Computed values

Formula	Symmetry	Case	Theory	Result	measured
ordered AlAs$_{0.8}$Sb$_{0.2}$	No. 119	biaxially strained by -0.5% in the (001) plane	DFT-PBEsol	lowest optical phonon at the zone centre (negative if imaginary) 56.67 cm⁻¹	-
Al$_{5}$In$_{2}$P$_{7}$	No. 119	-	SevenNet-l3i5 (machine-learned potential)	bulk modulus 72 GPa	-
Pb$_{4}$SnSSe$_{4}$	No. 107	+1% strain along the [100] axis, no transverse cell relaxation	rev-vdW-DF2	energy relative to the unstrained cell 0.709 meV/atom; uniaxial stress, positive in tension 0.841 GPa	-
Ni$_{2}$Pt$_{3}$MnFe$_{2}$	No. 47	-	DFT-PBE	net moment 1.50 μB per atom	-
ordered Sc$_{0.75}$Ga$_{0.25}$N	No. 166	-	PET-MAD-S 1.6 (machine-learned potential)	energy of formation -1.71 eV per atom	-
Cu$_{7}$AgO$_{4}$	No. 10	-	DFT-PBEsol	lattice constant a 4.294 Å; lattice constant b 5.731 Å; lattice constant c 6.488 Å; density 6.500 g/cm³; mean distance to the nearest neighbour 1.856 Å; β of the conventional cell 99.33 °	-
HfMoCN	R3m	-	DFT-PBE	volume 11.2 Å³ per atom	-
ordered ZnS$_{0.5}$Se$_{0.5}$	No. 156	biaxially strained by -3% in the (0001) plane	DFT-PBE	strain normal to the (0001) plane 1.748 %	-
stishovite (SiO2)	P42/mnm	-	DFT (LDA)	shear modulus (Hill average) 219.8 GPa; Young's modulus (Hill average) 534.3 GPa; elastic constant C11 450.6 GPa; elastic constant C12 226.2 GPa; elastic constant C13 192.3 GPa	shear modulus 220 GPa (stishovite (rutile structure), 298 K, isotropic average), Young's modulus 536.2 GPa (single crystal, Hill average of measured single-crystal constants), C11 453 GPa (stishovite (rutile structure), 298 K), C12 211 GPa (stishovite (rutile structure), 298 K), C13 203 GPa (stishovite (rutile structure), 298 K)
FeMn$_{5}$Si$_{2}$	No. 38	-	DFT-r2SCAN	density 6.410 g/cm³; mean distance to the nearest neighbour 2.522 Å; lattice constant a 4.182 Å; lattice constant b 5.488 Å; lattice constant c 8.731 Å; mean distance from the Si site to its 12 nearest neighbours 2.608 Å	-
Sc$_{4}$YN$_{5}$	No. 166	+1% axial strain in the [0001] direction	MACE-MPA-0+D3(BJ) (machine-learned potential)	volume 11.9 Å³ per atom	-
Sr2TiRuO6	P4/mmm	-	LDA (VWN)	density of states within about 0.2 eV of the Fermi level 0.379 states/eV per atom	-
VTa$_{3}$O$_{10}$	No. 38	-	PET-OMAD-S (machine-learned potential)	volume 16.3 Å³ per atom	-
LaYO3	P3m1	+1.5% uniaxial strain along [0001]	SCAN	volume 15.0 Å³ per atom	-
antiperovskite GaCr$_{3}$N	-	(001) plane strained biaxially by -3.6%, remaining dimensions unchanged	DFT-PBEsol	density of states within about 0.2 eV of the Fermi level 0.884 states/eV per atom; energy relative to the unstrained cell 65.20 meV/atom; mean in-plane stress, positive in tension -29.10 GPa	-
Nb$_{2}$ZrHfSi$_{4}$	No. 25	-	DFT-r2SCAN	energy of formation -0.45 eV per atom	-